Calculated properties

- cubic Sc₃BSn in Pm3̄m: LDA average volume per atom 18.8 Å³ per atom; vs lab value: volume = 19.10 Å³/atom (diffraction)
- tetragonal ZnSb₂O₆ (zinc antimonate) in P4₂/mnm, (0 0 1) slab, film thickness 4.7 Å: GGA-PBEsol nearest-neighbor distance averaged over all atoms 1.899 Å, z_max − z_min of the slab's atomic positions 3.806 Å, shortest nearest-neighbor distance 1.863 Å
- β-tin nitride, neutral Li in an interstitial position, 28-atom supercell, N-rich conditions: vdW-DF-C09 (remark: doubtful: it includes the strain energy of another functional's geometry) E_f -2.00 eV
- Ga3P2As in P3m1, (11-20) surface, 3.9 Å film: PBEsol+D3 electron affinity (EA) 3.77 eV
- orthorhombic Sr₂SbVO₆ in Amm2: LDA+U DOS within ~0.4 eV of EF 0.094 states/eV per atom, spin polarisation in the vicinity of the Fermi level 55.17 %, max. atomic spin moment ms 0.836 μB
- molybdenum trioxide-II, 2D form, layer number N = 1: GLLB-SC calculated minimum vertical band gap 4.054 eV; vs lab value: MoO3 (orthorhombic alpha-MoO3, Pnma): smallest direct gap = 3.2 eV (nanostructure, diffuse reflectance spectroscopy)
- TiSnS4 in C2/m, sheet, 1 layer: PBE+D3(BJ) E_vac − E_VBM 6.33 eV
- α-quartz silica, (0001) slab, film thickness 9.1 Å: GGA-PBE electron affinity (EA) 4.62 eV; vs lab value: SiO2 (amorphous): electron affinity = 0.9 eV (300 K, approximate)
- monoclinic Sc₅YN₆ in C2/m: GGA-PBE (remark: doubtful: the gap is so narrow that the bands may be crossed or inverted) calculated band gap 0.02 eV
- rhombohedral In₂PSb in R3m, Cd on the In site (next to 1 P and 3 Sb), 1 out of 14: RPBE DOS within ~0.4 eV of EF 0.129 states/eV per atom
- Mo2SSe3 in P3m1, P substituting for S, 1 in 4: PBE+D3(BJ) substitution energy E_sub 1.55 eV
- rhombohedral HgCdTe₂ in R3m, neutral Cd antisite on the Hg site, 28 atoms/cell: GGA-PBEsol calculated E_gap (HOMO-LUMO) 0.000 eV
- PbSiGe2 in Cm: LDA DOS within ~0.4 eV of EF 0.084 states/eV per atom
- MgCd7S4Te2Se2 in Pm: PET-MAD-S 1.6+D3(BJ) (machine-learned potential) shear modulus (VRH average) 15.15 GPa, Hill-averaged Young's modulus 41.40 GPa, maximum zone-centre phonon frequency ω_max of the modelled cell 329.0 cm^-1, mixing enthalpy with respect to Pm Cd₄S₂TeSe and Pm Mg₄S₂TeSe -1.319 meV atom⁻¹, Poisson's ratio (Voigt–Reuss–Hill average) 0.366, longitudinal sound speed in the polycrystalline material 3.761 km/s
- monoclinic Al₂Ga₂InP₅ in Pm: GGA-PBEsol average volume per atom 21.2 Å³ per atom
- Li3In in Fm-3m: WC DOS within ~0.2 eV of EF 0.406 states/eV per atom, mean Fermi speed 8.321 10⁵ m/s
- monoclinic GaInO₃, (1 0 0) slab, film thickness 12.9 Å: HSE06@PBE (remark: doubtful: differences from other cells or methods may come from unequal k-meshes, smearings or other settings) calculated minimum vertical band gap 3.163 eV; vs lab value: bulk GaInO3 (β-Ga2O3 type, C2/m): band gap = 3.3 eV (approximate)
- C54-titanium disilicide, (0 1 0) slab, film thickness 10.2 Å: GGA-PBEsol DOS within ~0.2 eV of EF 0.569 states/eV per atom
- valentinite (antimony trioxide), (0 0 1) slab, film thickness 8.1 Å: GGA-PBEsol E_vac − E_VBM 5.75 eV
- orthorhombic GeSc₂SeTe₃ in Imm2, (0 1 0) slab, film thickness 14.5 Å: GGA-PBEsol E_vac − E_VBM 4.55 eV
- MnFePtNi9 in P4mm: GGA-PBEsol DOS within ~0.4 eV of EF 1.143 states/eV per atom, spin polarisation in the vicinity of the Fermi level -42.25 %, max. atomic spin moment ms 3.254 μB
- germanium-I: MACE-MPA-0 (machine-learned potential) average volume per atom 23.4 Å³ per atom; vs lab value: volume = 22.63 Å³/atom (298 K, diffraction)
- Al3In in I4/mmm, (100) surface, 10.5 Å film: r²SCAN (remark: doubtful: it includes the strain energy of another functional's geometry) surface energy γ 0.76 J m⁻²
- rhombohedral Al₂Ga₂InSb₅ in R3m: MACE-MPA-0+D3(BJ) (machine-learned potential) shear modulus (VRH average) 23.07 GPa, Hill-averaged Young's modulus 60.50 GPa, elastic tensor component C11 90.66 GPa, elastic tensor component C12 37.45 GPa, elastic tensor component C13 31.22 GPa, elastic tensor component C33 99.71 GPa